DFT results

ordered Sc₀.₄In₀.₂Al₀.₄N [R-3m] was studied in DFT-PBEsol, where its lattice constant a equals 3.077 Å, its lattice constant c equals 37.75 Å, its density equals 5.292 g/cm³ and its mean distance to the nearest neighbour equals 2.148 Å.

CuAuNb₂Sc₂ [Cm] ((001)-plane biaxial strain: -1.5%) was studied in DFT-PBEsol, where its lattice constant a equals 10.97 Å, its lattice constant b equals 2.963 Å, its lattice constant c equals 6.635 Å, its density equals 8.469 g/cm³, its mean distance to the nearest neighbour equals 2.703 Å and its shortest distance from Au to its first shell of neighbours equals 2.798 Å.

Within DFT-PBE, AlV₂ [P4₂/mnm] is found to have a lattice constant a of 9.387 Å, a lattice constant c of 4.754 Å, a density of 5.108 g/cm³ and a mean distance to the nearest neighbour of 2.477 Å.

Experiment gives unstrained CuLaOSe (P4/nmm) a = 4.067, c = 8.797 Å (powder, X-ray diffraction). Within DFT-PBE, CuLaOSe [P4/nmm] ((110)-plane biaxial strain: -2%) is found to have a lattice constant a of 4.071 Å, a lattice constant c of 8.666 Å, a density of 6.881 g/cm³, a mean distance to the nearest neighbour of 2.445 Å, a shortest distance from Se to its first shell of neighbours of 2.511 Å and a longest distance from Se to its first shell of neighbours of 2.511 Å.

Ga₃InN₃Sb [P3m1] ((0001)-plane biaxial strain: -0.5%) was studied in rev-vdW-DF2, where its lattice constant a equals 3.186 Å, its lattice constant c equals 14.41 Å, its density equals 6.393 g/cm³, its mean distance to the nearest neighbour equals 2.084 Å, its shortest distance from In to its first shell of neighbours equals 2.246 Å and its longest distance from In to its first shell of neighbours equals 2.246 Å.

Ta₂LuYO₈ [P2] was studied in DFT-PBEsol, where its lattice constant a equals 5.065 Å, its lattice constant b equals 5.380 Å, its lattice constant c equals 5.243 Å, its density equals 8.817 g/cm³, its mean distance to the nearest neighbour equals 1.972 Å and its β of the conventional cell equals 96.49 °.

Within DFT-r2SCAN, Zn₂SrN₂ [P2/m] (+1.6% strain applied along the [100] axis) is found to have a lattice constant a of 4.139 Å, a lattice constant b of 3.386 Å, a lattice constant c of 5.582 Å, a density of 5.470 g/cm³, a mean distance to the nearest neighbour of 2.096 Å and a shortest distance from Sr to its first shell of neighbours of 2.674 Å.

AlInScN₃ [I4mm] (+2% strain applied along the [110] axis) was studied in DFT-PBEsol, where its lattice constant a equals 3.177 Å, its lattice constant c equals 13.06 Å, its density equals 5.765 g/cm³, its mean distance to the nearest neighbour equals 2.068 Å, its shortest distance from N to its first shell of neighbours equals 2.021 Å and its longest distance from N to its first shell of neighbours equals 2.406 Å.

Measurements on V2Er2O7 (Fd-3m) find a = 9.992 Å (X-ray diffraction). Within PBE+U, V₂Er₂O₇ [Fd-3m] is found to have a lattice constant a of 10.06 Å.

Within DFT-PBE, AgHgPd₂ [C2/m] ((010)-plane biaxial strain: +1%) is found to have a lattice constant a of 9.443 Å, a lattice constant b of 2.953 Å, a lattice constant c of 5.092 Å, a density of 12.43 g/cm³, a mean distance to the nearest neighbour of 2.865 Å and a shortest distance from Ag to its first shell of neighbours of 2.869 Å.

A two-dimensional (2D) nanosheet of ordered W₀.₅Mo₀.₅S₂ was studied in DFT-PBEsol, where its lattice constant a equals 3.144 Å, its lattice constant b equals 5.446 Å, its mean distance to the nearest neighbour equals 2.393 Å, its height between the outermost atoms equals 3.124 Å, its shortest distance from Mo to its first shell of neighbours equals 2.393 Å and its longest distance from Mo to its first shell of neighbours equals 2.398 Å.

Within DFT-r2SCAN, Sc4Al3N7 [R-3m] (R-3m order with 29% unlike pairs) is found to have a lattice constant a of 3.058 Å, a lattice constant c of 52.30 Å, a density of 4.221 g/cm³ and a mean distance to the nearest neighbour of 2.143 Å.

ordered GeS₀.₂₅Se₀.₅Te₀.₂₅ [Pm] (-0.75% strain applied along the [100] axis) was studied in r2SCAN+rVV10, where its lattice constant a equals 4.535 Å, its lattice constant b equals 3.858 Å, its lattice constant c equals 11.07 Å, its density equals 5.213 g/cm³, its mean distance to the nearest neighbour equals 2.525 Å and its shortest distance from Se to its first shell of neighbours equals 2.550 Å.

In experiments on MnNi3 (Pm-3m), a = 3.593 Å (diffraction). L12 MnNi₃ was studied in DFT-PBEsol, where its lattice constant a equals 3.505 Å, its density equals 8.911 g/cm³ and its mean distance to the nearest neighbour equals 2.478 Å.

Within PBE+D3(BJ), B₂NP [Pmm2] (at 1 gigapascals) is found to have a lattice constant a of 2.821 Å, a lattice constant b of 6.554 Å, a lattice constant c of 5.025 Å, a density of 2.380 g/cm³, a mean distance to the nearest neighbour of 1.554 Å and a shortest distance from B to its first shell of neighbours of 1.447 Å.

Ba2TiTaO6 [P4/mmm] (+2.4% uniaxial strain along [001]) was studied in DFT-r2SCAN, where its lattice constant a equals 4.031 Å, its lattice constant c equals 8.317 Å, its density equals 7.366 g/cm³, its mean distance to the nearest neighbour equals 2.178 Å, its shortest distance from O to its first shell of neighbours equals 2.016 Å and its longest distance from O to its first shell of neighbours equals 2.128 Å.